IrLiSi2O6 (#146) by MS2 (remark: doubtful: it includes the strain energy of another functional's geometry) => energy of formation -2.0 eV per atom
SbP3 (#146) by GGA-PBEsol => onset of strong absorption (10 per μm) 0.817 eV, reflectance at 589 nm 55.87 %, refractive index at 589 nm 3.597, extinction coefficient at 589 nm 3.386, refractive index at 193 nm 1.142, extinction coefficient at 193 nm 2.561
HfCuGa (P-62m) by GGA-PBEsol => volume 16 Å³ per atom
NbHf3C2Si2 (#156), +4.5% uniaxial strain parallel to [1-100] by TM => calculated band gap 0.0 eV
SnFeAgSe4 (#74) by PET-OMat-S (machine-learned potential) => bulk modulus 58 GPa
ZnPb2STe2 (#139) by r²SCAN => volume 31 Å³ per atom
C7H13Cl2N (#19), at 0.5 GPa by r2SCAN+D3(BJ) => calculated smallest direct gap 5.467 eV
BiAs7O12 (#1) by rev-vdW-DF2 => energy of formation -1.3 eV per atom
NiCr3N (#115) by GGA-PBEsol => elastic Debye temperature 594.8 K
In2GaPBi2 (#119) by r²SCAN => lattice constant a 4.465 Å, lattice constant c 19.12 Å, density 6.520 g/cm³, mean distance to the nearest neighbour 2.682 Å, shortest distance from In to its first shell of neighbours 2.629 Å, longest distance from In to its first shell of neighbours 2.875 Å
Ni2VZrSi4 (#99) by revTPSS => density of states within about 0.2 eV of the Fermi level 0.614 states/eV per atom, spin polarisation near the Fermi level -1.18 %, largest spin moment on one atom 0.260 μB
Al6Ba4O12Te (#217) by MACE-MPA-0 (machine-learned potential) => energy of formation -3.1 eV per atom
B4PAsSb2 (Amm2) by MACE-MPA-0 (machine-learned potential) => lowest optical phonon at the zone centre (negative if imaginary) 85.41 cm⁻¹
TlRh2Nb2Sb (#122) by GGA-PBEsol (remark: without LO-TO splitting) => top optical phonon 239 cm⁻¹
LaNiO3 (R-3c), -1.2% uniaxial strain along [1-100] by GGA-PBEsol (remark: doubtful: the cells may differ in a second way, such as a distortion that only some of them made, so their differences needn't come from the stated change) => volume 11 Å³ per atom [lab value: unstrained LaNiO3 (R-3c): volume 11.25 Å³/atom (diffraction)]
alpha-PbF2 (#62) by DD-RSH-CAM => calculated band gap 7.1 eV [lab value: PbF2 (phase not stated): band gap 5.8 eV (300 K)]
Sn2Y (#191) by SCAN => density of states within about 0.2 eV of the Fermi level 0.666 states/eV per atom, mean Fermi velocity 6.312 10⁵ m/s
AlTi2C MAX phase, -1% uniaxial strain parallel to [0001] by HSE => calculated band gap 0.0 eV [lab value: unstrained AlTi2C (MAX phase, P63/mmc): band gap 0 eV (a metal, no gap)]
NiPtCo4 (#25) by BEEF-vdW => net moment 1.3 μB per atom
C4F6 (#166), at 1.5 GPa by r2SCAN+D3(BJ) => calculated smallest direct gap 6.444 eV
AlHf2NbO8 (I-4m2), -2.4% biaxial strain in the (001) plane, other dimensions held by GGA-PBEsol => median energy of the optical transitions 8.326 eV, energy relative to the unstrained cell 21.90 meV/atom, mean in-plane stress, positive in tension -12.48 GPa
CrHfZr4N6 (#12) by HSE => energy of formation -1.4 eV per atom
In4GdLa3 (#123) by PET-OMat-S (machine-learned potential) => volume 30 Å³ per atom
Ni2B (#194) by HSE => calculated band gap 0.0 eV [lab value: Ni2B (I4/mcm): band gap 0 eV (metallic, no gap)]